{"formula": "ordered Ge0.25Si0.75O2", "sg": "Cmmm", "case": "biaxially strained by +3% in the (010) plane", "xc": "PET-MAD-S 1.6 (machine-learned potential)", "energy relative to the unstrained cell [meV/atom]": 34.34, "mean in-plane stress, positive in tension [GPa]": 21.12}
{"formula": "Rb4ZnPAs", "sg": "R3m", "xc": "DFT (PBEsol)", "mean electron mass [electron masses]": 0.25}
{"formula": "AlBP2", "sg": "P-6m2", "xc": "HSE06 hybrid DFT", "theoretical band gap [eV]": 1.5}
{"formula": "Cd2HgZn3S6", "sg": "P3m1", "xc": "MACE-MPA-0+D3(BJ) (machine-learned potential)", "remark": "without LO-TO splitting", "top optical phonon [cm⁻¹]": 320}
{"formula": "AgInSn2", "sg": "P-6m2", "xc": "LDA+SOC", "remark": "doubtful", "density of states within about 0.2 eV of the Fermi level [states/eV per atom]": 0.445}
{"formula": "InAlO3", "sg": "R-3c", "xc": "MACE-MPA-0 (machine-learned potential)", "elastic constant C44 [GPa]": 77.74, "Poisson's ratio (Hill average)": 0.371, "longitudinal speed of sound in a polycrystal [km/s]": 6.276, "transverse speed of sound in a polycrystal [km/s]": 2.844, "elastic Debye temperature [K]": 439.4}
{"formula": "ordered W0.5Mo0.5S2", "case": "two-dimensional crystal", "xc": "HSE06 hybrid DFT", "remark": "doubtful: the k-points may have missed a band edge, or a crossing of bands", "ionization potential [eV]": 6.1}
{"formula": "Ni4InBi", "sg": "P-6m2", "xc": "SCAN", "density of states within about 0.2 eV of the Fermi level [states/eV per atom]": 0.695}
{"formula": "SC16 AlAs", "xc": "LDA (VWN)", "theoretical band gap [eV]": 0.4, "expt.": "AlAs (F-43m): band gap 2.16 eV"}
{"formula": "TaSTe", "sg": "P-6m2", "xc": "DFT-LDA", "density of states within about 0.2 eV of the Fermi level [states/eV per atom]": 1.111}
{"formula": "NbN", "sg": "P-62m", "xc": "DFT (PBEsol)", "density [g/cm³]": 7.904, "mean distance to the nearest neighbour [Å]": 2.074, "lattice constant a [Å]": 5.190, "lattice constant c [Å]": 2.888, "mean distance from the Nb site to its first shell of neighbours [Å]": 2.131, "expt.": "NbN (cubic, Fm-3m): density 8.47 g/cm³ (298 K)"}
{"formula": "BaAl2PbO6", "sg": "P4/mmm", "case": "at a pressure of 1.5 GPa", "xc": "AM05", "theoretical band gap [eV]": 0.0}
{"formula": "AgAl", "sg": "P-6m2", "case": "+2% biaxial strain in (0001), no Poisson relaxation", "xc": "PBE+SOC", "density of states within about 0.2 eV of the Fermi level [states/eV per atom]": 0.262, "mean Fermi velocity [10⁵ m/s]": 9.799}
{"formula": "PbTiO3", "sg": "Amm2", "case": "in the BaTiO3 lattice", "xc": "DFT (PBEsol)", "mean distance to the nearest neighbour [Å]": 1.985, "mean distance from the Pb site to its 12 nearest neighbours [Å]": 2.854}
{"formula": "LuYO3", "sg": "P3m1", "case": "on the lattice of LaYO3", "xc": "DFT (PBEsol)", "mean distance to the nearest neighbour [Å]": 2.301, "mean distance from the Lu site to its 7 nearest neighbours [Å]": 2.433}
{"formula": "ordered Cd0.75Hg0.25Te", "sg": "Pm", "xc": "PET-OMAD-S+D3(BJ) (machine-learned potential)", "volume [Å³ per atom]": 33}
{"formula": "Fe2P-type Pd2Ge", "case": "biaxially strained by +3% in the (10-10) plane", "xc": "WC", "density of states within about 0.2 eV of the Fermi level [states/eV per atom]": 0.244}
{"formula": "Nb2HfCN2", "sg": "I4/mmm", "xc": "PET-MAD-S 1.6 (machine-learned potential)", "energy of formation [eV per atom]": -1.2}
{"formula": "CuSnO2", "case": "sheet", "xc": "r2SCAN meta-GGA", "density of states within about 0.2 eV of the Fermi level [states/eV per atom]": 0.213}
{"formula": "LiNi2SbO4", "sg": "P4/nmm", "xc": "r2SCAN meta-GGA", "net moment [μB per atom]": 0.0}
{"formula": "ordered Hf0.5Ti0.5S2", "sg": "P-3m1", "case": "biaxially strained by +1% in the (0001) plane", "xc": "PBE+D3(BJ)", "lattice constant a [Å]": 3.534, "lattice constant c [Å]": 11.22, "density [g/cm³]": 4.850, "mean distance to the nearest neighbour [Å]": 2.489, "shortest distance from S to its first shell of neighbours [Å]": 2.450, "longest distance from S to its first shell of neighbours [Å]": 2.527}
{"formula": "LaYNb2O8", "sg": "C2", "xc": "WC", "hole mass (harmonic mean over directions) [m_e]": 1.764}
{"formula": "Tl2InSbS4", "sg": "P-42m", "xc": "DFT-LDA", "remark": "doubtful: the gap is so narrow that the bands may be crossed or inverted", "theoretical band gap [eV]": 0.0}
{"formula": "B3As2Sb", "sg": "P3m1", "case": "-0.8% uniaxial deformation along [0001]", "xc": "DFT (PBEsol)", "energy relative to the unstrained cell [meV/atom]": 0.914, "uniaxial stress, positive in tension [GPa]": -2.390}